* PbZn5Se6 (#156): PBEsol calculated E_g 0.49 eV
* Cu2ZnTiSe4 (#121): r2SCAN calculated E_g 0.60 eV
* MgLi2SiS4 (#5): HSE06 calculated E_g 4.44 eV
* La2ScInO6 (#12): HSE06 calculated E_g 5.74 eV
* KBrF2 (R-3m): HSE06 calculated E_g 4.36 eV
* FePtSb6 (#12): HSE06 calculated E_g 0.38 eV
* Zn2SnGeN4 (Pmn21), +2.25% biaxial strain in the (010) plane, other dimensions held: WC calculated E_g 0.60 eV
* Mg5ZnSe3Te3 (#156), +1.5% biaxial strain in the (11-20) plane, other dimensions held: HLE17 calculated E_g 2.38 eV
* ScOBr (#59): LDA calculated E_g 3.19 eV
* CoNb (Pm-3m), on the lattice of CoV: HSE06 calculated E_g 0.00 eV
* Sc4SbTe2Se (#139): PBEsol calculated E_g 0.00 eV
* Mn2Fe5Pd (#99): HSE06 calculated E_g 0.00 eV
* SrCuZnAs2 (C2): r2SCAN calculated E_g 0.00 eV
* MnCo2Ge (Fm-3m), +1% biaxial strain in the (111) plane: HSE06 calculated E_g 0.00 eV [experiment: unstrained MnCo2Ge (L21 Heusler, Fm-3m): band gap 0 eV (metallic, no gap)]
* Ti3Mo4 (I4/mmm): HSE06 calculated E_g 0.00 eV
* ScTaO4 (#65), -1% uniaxial strain along [010]: B3LYP calculated E_g 4.10 eV
* TiNbRh6Tl4 (#65): HISS+SOC calculated E_g 0.00 eV
* AlSnTe3 (P-31m), on the lattice of AlGeTe3: HSE06+D3(BJ) calculated E_g 0.90 eV
* SiC (#156): LDA (VWN) calculated E_g 1.70 eV [experiment: SiC (6H, P63mc): band gap 3.02 eV (298 K)]
* Ta2W3N5 (#38), +2% biaxial strain in the (001) plane, other dimensions held: r2SCAN calculated E_g 0.00 eV
* SrInAlF6 (P312), on the lattice of CaInAlF6: r2SCAN calculated E_g 4.10 eV
* Ga6NP4As (#156), at 5 GPa: HSE06 (remark: doubtful: the run may have ended in a false, metastable or unconverged electronic or spin state) calculated E_g 0.16 eV
* BeHg3S4 (P-43m): HSE06 calculated E_g 1.35 eV
* NiPtAg4Cu10 (#6), -3% uniaxial strain along [001]: PBEsol calculated E_g 0.00 eV